Calculated properties

Ba3P6N8O6 (space group P-3) (+4.5% shear strain between [1-100] and [11-20]) was studied in PBEsol, where its computed band gap Eg equals 4.46 eV.

Within PBE, CuCd2ZnO4 (copper cadmium zinc oxide) (space group P3m1) is found to have a net magnetic moment μ of 0.09 μ_B/atom.

Within PBE, TaWC2 (tantalum tungsten carbide) (space group P-3m1) is found to have a DOS near EF (about ±0.2 eV) of 0.471 states/eV per atom and a Fermi-surface average of vF of 4.447 10⁵ m/s.

La2Sb (lanthanum antimonide) (space group I4/mmm) was studied in PET-OMAD-S (machine-learned potential), where its ΔHf equals -0.91 eV atom⁻¹. When La2Sb (I4/mmm) is measured, the formation enthalpy is -293.8 kJ/mol (300 K, direct-reaction isoperibol calorimetry).

Bi2WO6 (bismuth tungstate) (space group Aea2) (+0.8% uniaxial strain along [001]) was studied in PBEsol, where its distance from tungsten to the furthest atom in its first coordination sphere equals 1.866 Å and its average lateral strain equals -0.133 %.

Within HSE06, a 2D form of MoSSe (+2.4% uniaxial strain along a shortest lattice vector) is found to have a computed band gap Eg of 1.88 eV.

Within HSE06, LuNbO4 (space group P-4m2) is found to have a computed smallest direct gap of 3.439 eV.

Within PBE, Mo2RuN3 (molybdenum ruthenium nitride) (space group P-6m2) is found to have a DOS near EF (about ±0.2 eV) of 0.535 states/eV per atom.

BVO4 (space group I-4) (+1.6% uniaxial strain along [110]) was studied in PBEsol, where its cell volume per atom equals 15.4 Å^3/atom.

tetragonal zirconium trialuminide was studied in PBEsol, where its ΔHf equals -0.51 eV atom⁻¹. Measurements on it find a formation enthalpy of -206 kJ/mol (at 298 K, by solution calorimetry).

Within PET-OMat-S (machine-learned potential), RuCoNiSi6 (space group P3m1) is found to have a lowest optical phonon frequency at Γ (imaginary shown as negative) of 80.95 cm^-1.

Zn2SiGeP4 (space group Pc) was studied in PBEsol, where its ΔHf equals -0.25 eV atom⁻¹.

Within PBE, CdTe (space group P63/mmc) is found to have a ΔHf of -0.31 eV atom⁻¹. As measured, CdTe (F-43m) has a formation enthalpy of -100.7 kJ/mol (298.15 K, calorimetry).

BiRuO3 (bismuth ruthenium oxide) (space group R3c) was studied in PBE, where its DOS near EF (about ±0.2 eV) equals 0.695 states/eV per atom, its G_VRH equals 52.56 GPa, its VRH-averaged elastic modulus E equals 140.5 GPa, its C11 equals 267.0 GPa, its C12 equals 187.3 GPa and its C13 equals 98.81 GPa.

Within optB88-vdW, HfPd (space group Pm-3m) is found to have a cell volume per atom of 18.2 Å^3/atom.

TaW (space group Cmmm) (-1.5% uniaxial strain along [010]) was studied in MACE-MPA-0 (machine-learned potential), where its strain energy equals 2.943 meV/atom and its tension-positive uniaxial stress equals -3.689 GPa.